Calculated properties

Formula, Space group, Theory, Remark, Result, measured
Fe3In, "Pm-3m, no. 221", r²SCAN, -, calculated density 8.43 g/cm³; E_compound − E_competing phases 143 meV/atom; cohesive energy (E_coh) 3.96 eV/atom; total density of states (TDOS) at E_F 0.55 per eV per atom, -
Nb2Pt3, "Immm, no. 71", r²SCAN, -, K_0 252 GPa, -
GdAuZn2, "Cmcm, no. 63", r²SCAN, -, K_0 93 GPa, -
Y2AgAl3, "Cm, no. 8", r²SCAN, -, cell volume per atom 21 A^3/atom, -
CuHgSI, "Pna21, no. 33", r²SCAN, -, cell volume per atom 27 A^3/atom, volume 26.11 Å³/atom (diffraction)
AlSn15O32, "Fmmm, no. 69", GGA-PBEsol, -, cell volume per atom 12 A^3/atom, -
Ir8As23S, "Pm, no. 6", r²SCAN, -, cell volume per atom 19 A^3/atom, -
Ta2TeS3, Imm2, r²SCAN, -, net magnetic moment μ 0.0 μB/atom, -
CsAsSe3, "P21, no. 4", r²SCAN+rVV10, -, cell volume per atom 33 A^3/atom, -
LaAlSi, I41md, r²SCAN, -, cell volume per atom 23 A^3/atom, -
In7V8WO28, "C2, no. 5", r²SCAN, -, calculated density 5.25 g/cm³; E_compound − E_competing phases 70 meV/atom; cohesive energy (E_coh) 5.46 eV/atom; total density of states (TDOS) at E_F 0.12 per eV per atom, -
Sc3OsC4, "Immm, no. 71", r²SCAN, -, G-modulus 128 GPa; modulus of elasticity 318 GPa, -
(11-20) Ba2F5 surface, "R-3m, no. 166", r²SCAN+rVV10, may be polar, surface energy 0.6 J m-2, -
KNaGeO3, Pna21, HSE, -, "calculated smallest direct band-gap energy E_g,dir 4.97 eV; calculated E_g^SOC 4.97 eV; calculated density 3.41 g/cm³; E_compound − E_competing phases 8 meV/atom", -
BaBAsO5, "P3121, no. 152", DD-RSH-CAM, -, calculated electronic band gap from the dielectric-dependent range-separated hybrid DD-RSH-CAM 8.27 eV, -
Sr8Pd23AuO32, "I-4m2, no. 119", r²SCAN, -, net magnetic moment μ 0.0 μB/atom, -